Computed values

crystal	space group	system	experiment	theory	remark	result
(110)-oriented Fe1 Ru1 surface	P4/mmm	thickness t = 5.4 Å	-	PBEsol	doubtful	mean density of states in a window of roughly ±0.2 eV centred on E<sub>F</sub> 2.097 states/eV per atom
Cd1 Ga2 Li1	P2/m	Ga<sub>Cd</sub><sup>0</sup> (site 2 of 2), supercell of 24 atoms	-	PBE	-	mean density of states in a window of roughly ±0.4 eV centred on E<sub>F</sub> 0.340 states/eV per atom
iron diantimonide (FeSb<sub>2</sub>)	Pnnm	(001)-oriented surface, thickness t = 7.8 Å	bulk FeSb2 (Pnnm): band gap = 0.03 eV (single crystal, thermally activated resistivity)	PBEsol	doubtful	calculated E<sub>g</sub> 0.0 eV
pyrochlore indium digermanate	-	V<sub>Ge</sub><sup>0</sup>, 44-atom cell, μ<sub>i</sub> = μ<sub>i</sub>(pure element)	-	vdW-DF	doubtful: it includes the strain energy of another functional's geometry	E<sub>form</sub> 10.4 eV
ordered Sb<sub>2</sub>S<sub>0.5</sub>SeTe<sub>1.5</sub>	-	ultrathin sheet	-	PBE+D3(BJ)	doubtful	ionization potential (IP) 4.9 eV
As1 Ga1 P2	Cm	ultrathin sheet, 1-layer-thick film	-	PBE+D3(BJ)	-	cleavage energy E<sub>cl</sub> 0.8 J/m2
spinel CdCr2O4	Fd-3m	Al substituting for Cd, 1 in 4	-	SCAN	doubtful: the moment doesn't fit the electron count, so bands are partly filled on this k-mesh	net spin magnetic moment per cell 24.16 μ_B; largest atomic spin magnetic moment 2.894 μ_B
Cu3BrI2	Imm2	(100) surface, 4.2 Å film	-	HSE06	-	ionization potential (IP) 5.7 eV
Br1 Mo1 Te4	P-1	ultrathin sheet, 2-layer stack	-	HSE06	-	CBM depth below vacuum 3.9 eV
niobium subnitride (Nb<sub>2</sub>N)	P-3m1	W<sub>Nb</sub>, 1 out of 18	-	RPBE	-	mean density of states in a window of roughly ±0.4 eV centred on E<sub>F</sub> 0.469 states/eV per atom
ordered HfSi<sub>0.5</sub>Ge<sub>0.5</sub>O<sub>4</sub>	Immm	-	-	MACE-MPA-0 (machine-learned potential)	-	mean atomic volume 11 Å³ per atom
ordered In<sub>0.2</sub>Ga<sub>0.6</sub>Al<sub>0.2</sub>As	P1	Cu<sub>i</sub><sup>0</sup>, supercell of 30 atoms	-	LDA	-	calculated ε(lowest unoccupied) − ε(highest occupied) 0.000 eV
(0001)-oriented Li2 Mn1 O2 surface	P-3m1	thickness t = 5.2 Å	-	PBEsol+U	-	calculated E<sub>g</sub> 1.7 eV
ordered MoSe<sub>0.5</sub>S<sub>1.5</sub>	Cm	-	-	rev-vdW-DF2	-	calculated lowest direct bandgap 1.464 eV
In3GaSe3S	-	sheet	-	HSE06	doubtful: it includes the strain energy of another functional's geometry	mixing enthalpy ΔH<sub>mix</sub> with respect to In<sub>3</sub>GaSe<sub>4</sub> and In<sub>3</sub>GaS<sub>4</sub> in the same 2D structure 0.168 meV atom⁻¹
(0001)-oriented Mg2 O8 Pt3 surface	R-3m	thickness t = 4.8 Å	-	HSE06@PBE	-	calculated lowest direct bandgap 3.413 eV
ordered Sr<sub>0.5</sub>Ca<sub>0.5</sub>F<sub>2</sub>	P4/mmm	-	-	PBEsol	-	calculated lowest direct bandgap 6.908 eV
(11-20)-oriented Ba1 I1 P1 Sr1 surface	R3m	thickness t = 9.2 Å	-	PBEsol	-	specific surface energy 0.6 J/m2
elemental tantalum (Ta)	-	slab model of the (110) surface, approx. thickness 9 Å, Nb instead of the outermost Ta	-	PBEsol	-	mean density of states in a window of roughly ±0.2 eV centred on E<sub>F</sub> 1.204 states/eV per atom
Al3 N1 O3	R-3m	Si<sub>N</sub>, 1 out of 4	-	revTPSS	doubtful	net spin magnetic moment per cell 0.105 μ_B; largest atomic spin magnetic moment 0.025 μ_B
CsHg2	Fd-3m	Ba substituting for Cs, 1 in 8	-	RPBE	doubtful: it includes the strain energy of another functional's geometry	ΔE<sub>sub</sub> -0.2 eV
BaPbNb2O6	P4/mmm	neutral Nb interstitial, 30-atom cell, from the pure elements	-	PBE	doubtful	E<sub>form</sub> 4.9 eV
B2 RuAl	Pm-3m	(110) surface, 6.4 Å film	-	r2SCAN	doubtful: it includes the strain energy of another functional's geometry	specific surface energy 2.4 J/m2
dibismuth tritelluride (Bi<sub>2</sub>Te<sub>3</sub>)	R-3m	ultrathin sheet, 2-layer stack	Bi2Te3 (R-3m): ionisation energy = 5.3 eV (photoemission threshold)	LDA	-	ionization potential (IP) 5.2 eV